Formula & Symmetry & Functional & Remark & Result & expt. \\
\hline
cubic BiLi$_7$O$_2$ & #227 & r2SCAN meta-GGA & - & theoretical minimum direct energy gap 2.51 eV & - \\
tetragonal As$_2$Na$_2$RaSr & #129 & HSE06 hybrid DFT & - & theoretical minimum direct energy gap 1.03 eV & - \\
orthorhombic Hg$_2$O$_4$Ti & #70 & HSE06 hybrid DFT & - & theoretical minimum direct energy gap 3.34 eV & - \\
Na3B7O12 & I-43d & r2SCAN meta-GGA & - & theoretical minimum direct energy gap 5.60 eV & - \\
GaVO4 & Cmcm & HSE06 hybrid DFT & - & theoretical minimum direct energy gap 4.85 eV & - \\
cubic antiperovskite BiNSr$_3$ & - & r2SCAN+rVV10 & - & theoretical minimum direct energy gap 0.54 eV & band gap 0.89 eV (powder, diffuse reflectance) \\
TiGeO4 & P21/c & HSE06 hybrid DFT & - & theoretical minimum direct energy gap 3.23 eV & - \\
tetragonal H$_5$MgNa$_3$ & #127 & r2SCAN meta-GGA & - & theoretical minimum direct energy gap 4.19 eV & - \\
tetragonal HgLi$_2$O$_2$ & #139 & HSE06 hybrid DFT & - & theoretical minimum direct energy gap 2.12 eV & - \\
orthorhombic dysprosium(III) sulfide & #62 & HSE06 hybrid DFT & 4f levels left out & theoretical minimum direct energy gap 1.34 eV & band gap 1.77 eV (orthorhombic) \\
hexagonal actinium nitride & #186 & HSE06 hybrid DFT & - & theoretical minimum direct energy gap 1.51 eV & - \\
β-GaO(OH) & Pmn21 & HSE06 hybrid DFT & - & theoretical minimum direct energy gap 5.21 eV & GaO(OH) (Pnma): band gap 4.9 eV (nanostructure, UV-vis absorption) \\
triclinic O$_9$S$_2$U & #2 & HSE06 hybrid DFT & - & theoretical minimum direct energy gap 4.77 eV & - \\
orthorhombic zinc thioaluminate & #25 & HSE06 hybrid DFT & - & theoretical minimum direct energy gap 3.19 eV & - \\
monoclinic bismuth magnesium titanate & #14 & r2SCAN meta-GGA & - & theoretical minimum direct energy gap 2.74 eV & - \\
cubic polonium dioxide & #225 & HSE06 hybrid DFT & - & theoretical minimum direct energy gap 4.25 eV & - \\
orthorhombic BaHgSrTe$_3$ & #62 & HSE06 hybrid DFT & - & theoretical minimum direct energy gap 1.68 eV & - \\
K2PbP4O12 & I-4 & HSE06 hybrid DFT & - & theoretical minimum direct energy gap 6.82 eV & - \\
rhombohedral CrErO$_6$Sr$_3$ & #167 & r2SCAN meta-GGA & 4f levels left out & theoretical minimum direct energy gap 2.95 eV & - \\
monoclinic Cu2SiS3 & Cc & HSE06 hybrid DFT & - & theoretical minimum direct energy gap 2.46 eV & band gap 2.56 eV (powder) \\
tetragonal AlCdGaTe$_4$ & #82 & HSE06 hybrid DFT & - & theoretical minimum direct energy gap 1.62 eV & - \\
triclinic Ag$_3$Mo$_2$O$_8$ & #2 & r2SCAN meta-GGA & - & theoretical minimum direct energy gap 0.56 eV & - \\
trigonal F$_6$I$_2$Na$_3$Ta & #147 & r2SCAN meta-GGA & - & theoretical minimum direct energy gap 3.71 eV & - \\
rhombohedral F$_6$LiV & #148 & HSE06 hybrid DFT & - & theoretical minimum direct energy gap 5.14 eV & - \\
monoclinic Cu$_3$Ge$_2$NaO$_6$ & #12 & r2SCAN meta-GGA & - & theoretical minimum direct energy gap 1.07 eV & - \\
orthorhombic ClRbSn$_2$Te$_2$ & #31 & HSE06 hybrid DFT & - & theoretical minimum direct energy gap 1.07 eV; calculated density 4.79 g/cc; energy relative to the most stable decomposition products 35 meV per atom & - \\
orthorhombic Cl$_2$PdS$_6$ & #64 & HSE06 hybrid DFT & - & theoretical minimum direct energy gap 1.81 eV & - \\
rhombohedral AgCsS$_4$Sc$_2$ & #160 & r2SCAN meta-GGA & - & theoretical minimum direct energy gap 2.21 eV & - \\
Ra2Ca2Bi2O & Imm2 & HSE06 hybrid DFT & - & theoretical minimum direct energy gap 0.84 eV & - \\
SrUO4 & Pbcm & HSE06 hybrid DFT & - & theoretical minimum direct energy gap 4.03 eV & - \\
orthorhombic As$_3$Ga$_4$Sb & #17 & HSE06 hybrid DFT & - & theoretical minimum direct energy gap 1.02 eV & GaAs0.75Sb0.25 (alloy, F-43m): band gap 1.08 eV (film, 300 K, photoemission) \\
cubic Cl$_6$GeRb$_2$ & #225 & HSE06 hybrid DFT & - & theoretical minimum direct energy gap 3.24 eV & - \\